First-principles data

r2SCAN+rVV10 run on Sm12Ni27Sb20 (P-6) finished: lowest plasma frequency of any direction = 1.11 eV, highest plasma frequency = 3.12 eV, plasma frequency along a = 1.11 eV, plasma frequency along b = 1.11 eV, plasma frequency along c = 3.12 eV, root-mean-square Fermi velocity = 2.30 10⁵ m/s
r2SCAN+rVV10 run on AlIrSr2 (#160) finished: net moment = 0.00 μB/atom
DFT-r2SCAN run on O1-NiO2 finished: energy of formation = -0.88 eV/atom
r2SCAN+U run on cubic Co3O4 finished: energy of formation = -1.31 eV/atom; vs lab value: formation enthalpy -909.8 kJ/mol
GW (G0W0@r2SCAN) run on Cs4SnBr6 (R-3c), start: r²SCAN finished: computed band gap = 5.53 eV
DFT-r2SCAN run on LiNiPdSb (113) (#129), without spin polarization finished: work function = 4.09 eV
DFT-r2SCAN run on Os7Pr22ThTl4 (#36) finished: density = 9.05 g/cm³, energy above competing phases = 21 meV/atom, states at Fermi level = 0.90 per eV per atom
strained cells' stresses (r2SCAN) run on In2MgO6Sn (#146), temperature: 300, bands: hse06, carriers: electrons, doping: 19 finished: longitudinal modulus, as AMSET was given it = 276 GPa
r2SCAN0 run on Na6O18Tb8 (#14) (remark: 4f levels left out) finished: computed band gap = 6.05 eV
DFT-r2SCAN run on Ba4HgSi (P21/m) finished: density = 5.28 g/cm³, energy above competing phases = 37 meV/atom, cohesive energy = 2.62 eV/atom, states at Fermi level = 0.62 per eV per atom
DFT-r2SCAN run on O7Y2Zr2 (#2) finished: electronic permittivity = 4.27, lowest optical vibration at Γ = 101 cm⁻¹, highest vibration at Γ, with the longitudinal shift = 733 cm⁻¹, mean frequency of the polar vibrations = 242 cm⁻¹, least principal static permittivity = 16.6
DFT-HSE06 run on Al2Ba3O8Th (#14) finished: computed band gap = 5.27 eV
DFT-r2SCAN run on Hg2Mo2O7 (#2) finished: shear modulus = 27 GPa, Young's modulus = 67 GPa
r2SCAN+rVV10 run on Ga2Te3Zn2 (#141) finished: net moment = 0.00 μB/atom
DD-r2SCANH with spin-orbit coupling run on ordered Hg0.5Zn0.5BeTe2 (#115) finished: computed band gap = 1.59 eV
Boltzmann equation in PET-MAD, on a structure that the potential relaxed and DFT didn't run on AuNaO2 (#12), temperature: 300 finished: mean lattice thermal conductivity at 300 K by the Boltzmann equation in a learned potential = 15.55 W/(m K), lattice thermal conductivity in its best direction at 300 K by the Boltzmann equation in a learned potential = 37.76 W/(m K), lattice thermal conductivity in its worst direction at 300 K by the Boltzmann equation in a learned potential = 3.16 W/(m K), ratio of the best direction's lattice thermal conductivity to the worst's at 300 K by the Boltzmann equation in a learned potential = 11.95, mean lattice thermal conductivity with one isotope of each element at 300 K by the Boltzmann equation in a learned potential = 15.56 W/(m K), mean width of the phonons, as a share of their frequency, at 300 K by the Boltzmann equation in a learned potential = 2.83 %